Computed values

We ran PBE on CrMoCN [R3m] and found that its net magnetization is 0.31 μB/atom.
We ran PET-MAD-S 1.6+D3(BJ) (machine-learned potential) on AlB3P4 [Imm2] (remark: doubtful: it relaxed to a cell whose proportions differ from the given one's by over 8%) and found that its lowest optical phonon frequency at Γ (imaginary shown as negative) is -176.9 cm-1.
We ran PBE+D3(BJ) on NbW3S7Se [P3m1] (+1% axial strain in the [1-100] direction) and found that its a-axis lattice constant is 3.225 angstrom, its lattice parameter c is 24.20 angstrom, its density is 7.263 g cm⁻³, its mean nearest-neighbour distance is 2.432 angstrom, its minimum first-shell distance around S is 2.408 angstrom and its first-shell S bond distance (max.) is 2.451 angstrom.
We ran PBE on barium yttrium copper sulfide (Ba2YCu5S6) [C2/m] ((100)-plane biaxial strain: -0.75%) and found that its hole effective mass mh* harmonically averaged over directions is 0.718 m_e, its strain energy is 0.925 meV/atom and its avg. in-plane stress (+ = tension) is -0.881 GPa.
When lithium gold antimonide (LiAuSb) [P4/nmm] ((100)-plane biaxial strain: -3%) is calculated with r2SCAN (remark: doubtful), the strain energy is 11.03 meV/atom.
We ran Stillinger-Weber (force field) on Zn4S3Se [P3m1] and found that its atomic volume is 20.6 Å^3/atom.
When hafnium molybdenum carbide (HfMoC) [P31m] is calculated with PET-MAD-S 1.6 (machine-learned potential), the VRH shear modulus G is 111.5 GPa, the isotropic Young's modulus in the Voigt–Reuss–Hill (VRH) scheme is 286.6 GPa, the elastic modulus C11 is 368.0 GPa, the elastic modulus C12 is 141.5 GPa, the elastic modulus C13 is 150.2 GPa and the elastic modulus C33 is 382.1 GPa.
When Pb4SSe3 [R-3m] (+2% uniaxial strain along [11-20]) is calculated with PBEsol (remark: doubtful: the gap is so narrow that the bands may be crossed or inverted), the computed band gap Eg is 0.05 eV.
We ran PBEsol on HfZrSi2O8 [I-4m2] ((001)-plane biaxial strain: -4.5%) and found that its avg. in-plane stress (+ = tension) is -21.61 GPa.
We ran r2SCAN on an isolated sheet of tungsten rhenium sulfide (WReS4) (uniaxially strained by +2% along a shortest lattice vector) and found that its computed band gap Eg is 0.00 eV.
When titanium tantalum niobium nitride (TiTaNb5N7) [I4mm] is calculated with PBEsol, the density of states within about 0.4 eV of the Fermi energy is 0.445 states/eV per atom.
We ran PBE on Cs2PdI2F4 [C2/m] ((010)-plane biaxial strain: -1.2%) and found that its first-shell I bond distance (max.) is 2.952 angstrom.
When C (Fd-3m) is measured, the volume is 5.67 Å³/atom (313 K, diffraction). When C [Fd-3m] is calculated with PBE, the atomic volume is 5.7 Å^3/atom.
We ran PBE on intermetallic AgCu2Al [R3m] and found that its computed band gap Eg is 0.00 eV.
When tungsten chromium oxide (WCrO4) [Cmmm] is calculated with LAK, the net magnetization is 0.00 μB/atom.
We ran PBEsol on Na3Cr3GeO8 [P2/m] (-2% axial strain in the [010] direction) and found that its hole effective mass mh* harmonically averaged over directions is 3.226 m_e, its max. atomic spin moment ms is 2.719 Bohr magnetons, its strain energy is 3.999 meV/atom and its uniaxial tensile stress (negative in compression) is -5.799 GPa.